Computed values

Task: estimate the MACE-MPA-0 (machine-learned potential) result for Ca2Pd2Ga (C2/c).
Answer: average volume per atom 22.0 A^3/atom

Q: What does Stillinger-Weber (force field) give for Hg5SeTe4 (I-4)?
A: The average volume per atom is 32.5 A^3/atom.

Task: estimate the DFT-LDA result for ScIn2Se4 (R-3m).
Answer: average volume per atom 26.4 A^3/atom

Q: What does GGA-PBEsol give for RuNi4 (I4/m, no. 87)?
A: The average volume per atom is 10.9 A^3/atom.

Task: estimate the HSE06 hybrid DFT result for La3AlGa4SnO14 (P3, no. 143).
Answer: average volume per atom 13.2 A^3/atom

Q: What does HSE06 hybrid DFT give for ordered Hf0.5Zr0.5MnRhGe (P-4m2, no. 115)?
A: The average volume per atom is 14.5 A^3/atom.

Q: What does GGA-PBEsol give for YScPd2 (Immm, no. 71)?
A: The average volume per atom is 19.1 A^3/atom.

Task: estimate the MACE-MPA-0 (machine-learned potential) result for Ba3FeSb2O6 (P-3m1, no. 164) (remark: not the ground state).
Answer: average volume per atom 18.5 A^3/atom

Task: estimate the GGA-PBEsol result for Rb3RhH6 (Fm-3m, no. 225).
Answer: average volume per atom 15.9 A^3/atom

Q: What does MACE-MPA-0 (machine-learned potential) give for BaSr3Sb4O14 (Amm2)?
A: The average volume per atom is 15.0 A^3/atom.

Task: estimate the HISS result for Hf2Zr2GaSi (C2, no. 5).
Answer: average volume per atom 19.5 A^3/atom

Task: estimate the PET-OMat-S (machine-learned potential) result for Ni3Sn-type Ni3In.
Answer: average volume per atom 13.0 A^3/atom

Q: What does r2SCAN meta-GGA give for Ba2Sn2S3O3 (Fmmm)?
A: The average volume per atom is 19.6 A^3/atom.

Task: estimate the HSE06 hybrid DFT result for AlB2P2Sb (P3m1, no. 156).
Answer: average volume per atom 16.7 A^3/atom

Q: What does MACE-MPA-0 (machine-learned potential) give for Fe2GaB2 (Cmmm, no. 65)?
A: The average volume per atom is 9.0 A^3/atom.

Task: estimate the HSE06 hybrid DFT result for 2H-BaNiO3 (P63/mmc).
Answer: average volume per atom 13.2 A^3/atom
In experiments on it, the volume is 13.20 Å³/atom (diffraction).

Q: What does r2SCAN meta-GGA give for V2TaNb2C5 (C2/m, no. 12)?
A: The average volume per atom is 10.4 A^3/atom.

Task: estimate the GGA-PBEsol result for VMoIr10 (Imm2).
Answer: average volume per atom 14.0 A^3/atom

Task: estimate the r2SCAN meta-GGA result for BaZn2Bi2 (I4/mmm).
Answer: average volume per atom 28.4 A^3/atom

Q: What does GGA-PBEsol give for ordered Mg0.5Zn0.5La (Fm-3m, no. 225)?
A: The average volume per atom is 27.2 A^3/atom.

Q: What does r2SCAN+D3(BJ)-ATM give for Y3ScAl4O12 (Pm, no. 6)?
A: The average volume per atom is 9.9 A^3/atom.

Task: estimate the PET-OMat-S (machine-learned potential) result for Ba2SnBi2 (Immm, no. 71).
Answer: average volume per atom 39.2 A^3/atom

Q: What does r2SCAN meta-GGA give for IrO2 (P42/mnm, no. 136)?
A: The average volume per atom is 10.6 A^3/atom.
Experimentally, IrO2 (P42/mnm) has a volume of 10.68 Å³/atom (diffraction).

Q: What does GGA-PBEsol give for Nb5Fe (P4/mmm, no. 123)?
A: The average volume per atom is 16.3 A^3/atom.